{"compound": "HfSi3O8", "space_group": "P2", "system": "neutral Si vacancy (site 1 of 3), 24-atom cell", "method": "DFT-r2SCAN", "calculated widest gap near the Fermi level [eV]": 5.527, "calculated gap between filled and empty levels [eV]": 0.000}
{"compound": "2H-MoSSe", "space_group": "P63mc", "system": "under +1.5% of biaxial strain in the (0001) plane", "measured": "MoSSe (P3m1): band gap = 1.96 eV (film, 1 layer, 13 K, scanning tunnelling spectroscopy)", "method": "PBE+D3(BJ)", "calculated widest gap near the Fermi level [eV]": 0.663, "calculated gap between filled and empty levels [eV]": 0.663}